Calculated properties

formula  space group  method  computed band gap [eV]  measured
Mn3IrN  P63/mmc  r²SCAN  0.0  -
K2CuFeF6  Fm-3m  HSE06  1.3  -
CsHg<sub>4</sub>Sb<sub>3</sub>  #123  r²SCAN  0.0  -
Ag<sub>2</sub>HgSnSe<sub>4</sub>  #23  r2SCAN+rVV10  0.6  -
Zr<sub>2</sub>RhZn  #225  r²SCAN  0.0  -
SrAlO(BO<sub>3</sub>)  #62  r²SCAN  4.6  -
TcP<sub>2</sub>O<sub>7</sub>  #205  HSE06  3.4  -
Bi2GaAlO6  R3  HSE06  4.2  -
BaPdP<sub>2</sub>  #63  HSE06  0.0  -
Lu<sub>2</sub>TiO<sub>5</sub>  #11  HSE06  5.0  -
monoclinic lanthanum nickel manganite  -  B3LYP  3.2  band gap 1.4 eV
ZrSe<sub>2</sub>S  #62  DD-r2SCANH with spin-orbit coupling  1.6  -